Hf3Se4 (P63/m) by r²SCAN -> total magnetic moment per atom 0.00 μ_B/atom
Y4Cu4W7O28(SO4) (P1) by HSE06 -> calculated energy gap 2.73 eV
La5PS4 (I4/mmm) by r²SCAN+rVV10 -> elongation of the equilibrium morphology 1, degree of flatness of the equilibrium particle shape 1.07, average surface energy γ_avg of the Wulff particle 0.81 J/m², energy of formation of a 5 nm nanocrystal -2.163 eV/atom, Wulff crystal sphericity 0.81, proportion of the equilibrium crystal habit covered by {001} faces 34.9 %
CaLa8Ir4 (C2/m) by r²SCAN -> shear modulus of elasticity 14 GPa, Young's modulus of elasticity 36 GPa
TiMoC2 (R-3m) by r²SCAN -> calculated energy gap 0.00 eV
LiGaSe2 (Pna2_1) by HSE06 -> calculated smallest direct band-gap energy Eg,dir 3.21 eV, calculated SOC-corrected band gap 3.09 eV [experiment: band gap 3.57 eV, band gap 3.3 eV (powder, diffuse reflectance)]
triclinic CaGe2O5 by HSE06 with spin-orbit coupling -> Eg,dir − Eg (HSE06+SOC) 0.03 eV, SOC-induced band gap narrowing (HSE06) 0.00 eV
alpha-Tl, (10-10) face by r²SCAN+rVV10 -> surface energy 0.50 J/m² [experiment: Tl (phase not stated): mean surface energy 0.562 J/m² (525 to 559 K)]
Hf6CN2 (P-31m) by r²SCAN -> ΔEf -1.16 eV/atom
SrN2 (I4/mmm) by r²SCAN+rVV10 -> atomic volume 15.2 A^3/atom
Mg8InSb7F40 (P1) by r²SCAN -> shear modulus of elasticity 30 GPa, Young's modulus of elasticity 74 GPa
VSe2I2 (C2/m), (021) face by r²SCAN+D4 -> surface energy 0.14 J/m²
Ba2CdCl6 (P2_1/c) by r²SCAN+rVV10 -> total magnetic moment per atom 0.00 μ_B/atom
MnPd3Te8 (C2/m) by r²SCAN+rVV10 -> sliding barrier ΔE_slide 11.35 meV Å⁻², sliding energy barrier (higher value if there are two interlayer gaps) 11.35 meV Å⁻²
1T-TiS2 (P-3m1), interstitial Co by the study of a defect (r²SCAN+rVV10, against HSE06's band edges) -> defect formation enthalpy at mid-gap EF under the growth conditions most favourable to the defect -0.12 eV, ΔEf of the interstitial (EF at mid-gap, μ of the pure element) -0.88 eV
HfAu2 (I4/mmm), (001) surface by PBEsol -> E_vac − EF 5.32 eV